PBE+U gives orthorhombic NaCrHfO$_4$ (Pmc2$_1$) a volume of 12 Å³ per atom.
vdW-DF-C09 predicts that monoclinic La$_3$AsOS$_2$ (C2/m) has a calculated band gap of 0.3 eV.
MACE-MPA-0 (machine-learned potential) gives CoTi3Cu4 (P4mm) a volume of 13 Å³ per atom.
AM05 gives hexagonal SrCl$_2$ (P6$_3$/mmc) a volume of 24 Å³ per atom. In the lab, SrCl2 (Fm-3m) shows a volume of 28.23 Å³/atom (diffraction).